ZnIn2Se4 (space group I-4), +2.25% biaxial strain in the (001) plane by PBEsol (remark: doubtful) -> mean electronic relative permittivity 8.126, long-wavelength refractive index (mean over directions) 2.851; vs lab value: ZnIn2Se4 (I-4): electronic permittivity 6.84 (film, nanostructure, transmittance and reflectance)
Al2 As1 P1 (space group P-4m2), ε_biax = +2.4% in the (001) plane by PBE (remark: doubtful) -> mean electronic relative permittivity 8.986
β-gallium nitride, ε_biax = +3% in the (001) plane by PBE (remark: doubtful) -> mean electronic relative permittivity 6.434; vs lab value: unstrained GaN (zinc blende, F-43m): electronic permittivity 5.35 (single crystal, 300 K)
As1 Ga2 P1 (space group P-4m2), +2.25% shear, axes [110] and [001] by PBE (remark: doubtful) -> mean electronic relative permittivity 12.86, long-wavelength refractive index (mean over directions) 3.586
erniggliite (Tl2As2SnS6) by PBE (remark: doubtful) -> mean electronic relative permittivity 8.167, long-wavelength refractive index (mean over directions) 2.858
calcium magnesium antimonide CaMg2Sb2 (space group P-3m1), ε_biax = -1.2% in the (10-10) plane by PBEsol (remark: doubtful) -> mean electronic relative permittivity 10.74, long-wavelength refractive index (mean over directions) 3.277
RbGeBrI2 (space group Cm) by PBEsol (remark: doubtful) -> mean electronic relative permittivity 5.455, long-wavelength refractive index (mean over directions) 2.336
LiF (space group Fm-3m) by PBE -> mean electronic relative permittivity 2.042, long-wavelength refractive index (mean over directions) 1.429, birefringence (extraordinary less ordinary index) 0.000; vs lab value: electronic permittivity 1.92 (rocksalt, long-wavelength electronic), refractive index 1.36 (at 3500 nm)
yttrium indium nitride YInN2 (space group P4/nmm), ε_biax = -0.75% in the (001) plane by PBE (remark: doubtful) -> mean electronic relative permittivity 10.05
scandium copper indium oxide ScCu2InO4 (space group C2/m), uniaxially strained by +1% along [001] by PBEsol (remark: doubtful) -> mean electronic relative permittivity 5.707, long-wavelength refractive index (mean over directions) 2.389
zinc silicon nitride (space group R3m), at p = 9 GPa by PBE+D3(BJ) (remark: doubtful) -> mean electronic relative permittivity 5.714
strontium chloride (space group Pnnm) by r²SCAN -> mean electronic relative permittivity 2.499, long-wavelength refractive index (mean over directions) 1.581; vs lab value: SrCl2 (Fm-3m): electronic permittivity 2.86 (Lorentz-oscillator analysis of infrared reflectivity), refractive index 1.65 (at 589 nm)
germanium disulfide (space group P4_2/nmc) by PBE+D3(BJ) (remark: doubtful) -> mean electronic relative permittivity 6.510, long-wavelength refractive index (mean over directions) 2.551; vs lab value: GeS2 (amorphous): refractive index 2.2 (at 589 nm)
magnesium cadmium zinc telluride MgCdZnTe3 (space group P3m1), ε_biax = +1% in the (0001) plane by PBE (remark: doubtful) -> mean electronic relative permittivity 7.720, long-wavelength refractive index (mean over directions) 2.779
monoclinic sodium hydroxide (space group P2_1/m), ε_biax = -1% in the (001) plane by PBE+D4 -> mean electronic relative permittivity 2.395, long-wavelength refractive index (mean over directions) 1.548; vs lab value: unstrained NaOH (orthorhombic, Cmcm): refractive index 1.457 (at 589 nm, least principal value)
S7 Se1 W4 (space group P3m1), ε_biax = +0.8% in the (0001) plane by PBE+D3(BJ) (remark: doubtful) -> mean electronic relative permittivity 11.95
indium gallium phosphide In5GaP6 (space group P31m) by PBEsol (remark: doubtful) -> mean electronic relative permittivity 10.89, long-wavelength refractive index (mean over directions) 3.299
Ga2AlPAs2 (space group P3m1), +1.5% biaxial strain in the (11-20) plane by PBEsol (remark: doubtful) -> mean electronic relative permittivity 11.72, long-wavelength refractive index (mean over directions) 3.423
zincblende aluminum antimonide by PBE -> mean electronic relative permittivity 11.73; vs lab value: electronic permittivity 10.24
scandium indium nitride Sc2InN3 (space group P-3m1), +2% biaxial strain in (10-10), no Poisson relaxation by r²SCAN+D3(BJ) -> mean electronic relative permittivity 8.632, long-wavelength refractive index (mean over directions) 2.938
wurtzite ZnSe (space group P63mc) by PBEsol (remark: doubtful) -> mean electronic relative permittivity 7.272; vs lab value: ZnSe (F-43m): electronic permittivity 5.9
Be1 Se1 Te1 Zn1 (space group R3m) by PBEsol (remark: doubtful) -> mean electronic relative permittivity 7.657, long-wavelength refractive index (mean over directions) 2.767
As1 Br1 Ca1 Mg1 (space group Pmm2), at the lattice parameters of CaMgAsI by PBE (remark: doubtful: differences from other cells or methods may come from unequal k-meshes, smearings or other settings) -> mean electronic relative permittivity 5.044, long-wavelength refractive index (mean over directions) 2.246
sodium nitrate (space group R3m) by PBE+D3(BJ) -> mean electronic relative permittivity 2.275, long-wavelength refractive index (mean over directions) 1.508, birefringence (extraordinary less ordinary index) -0.241; vs lab value: NaNO3 (nitratine, R-3c): refractive index 1.5 (at 589 nm, mean refractive index); NaNO3 (nitratite, R-3c): size of the birefringence 0.248 (at 589 nm)
cubic perovskite cesium magnesium fluoride, ε_biax = +2.4% in the (001) plane by LDA -> mean electronic relative permittivity 2.497, long-wavelength refractive index (mean over directions) 1.580, birefringence (extraordinary less ordinary index) 0.000
O8 Si1 Sn3 (space group R-3), ε_biax = +0.8% in the (0001) plane by PBEsol (remark: doubtful) -> mean electronic relative permittivity 5.364, long-wavelength refractive index (mean over directions) 2.316
Ba1 Cd1 F1 P1 (space group P4/nmm) by PBEsol (remark: doubtful) -> mean electronic relative permittivity 7.581, long-wavelength refractive index (mean over directions) 2.753
Cs3Bi2Br9 (space group P-3m1), +4.5% uniaxial strain along [1-100], other dimensions held by PBEsol -> mean electronic relative permittivity 3.996, long-wavelength refractive index (mean over directions) 1.999
S1 Se1 Sn1 (space group P2/m), uniaxially strained by +3% along [001] by PBE+D3(BJ) (remark: doubtful) -> mean electronic relative permittivity 10.71, long-wavelength refractive index (mean over directions) 3.273
indium gallium aluminum nitride InGaAl2N4 (space group P-42m) by LDA -> mean electronic relative permittivity 5.618
Mo2 Se3 Te1 (space group P3m1), ε_biax = +1.5% in the (0001) plane by PBE+D3(BJ) (remark: doubtful) -> mean electronic relative permittivity 15.74, long-wavelength refractive index (mean over directions) 3.967
alpha-cristobalite silica (space group P4_12_12), at p = 12 GPa by PBE+D3(BJ) -> mean electronic relative permittivity 2.777; vs lab value: SiO2 (P43212) at ambient pressure: electronic permittivity 2.211 (in the basal plane)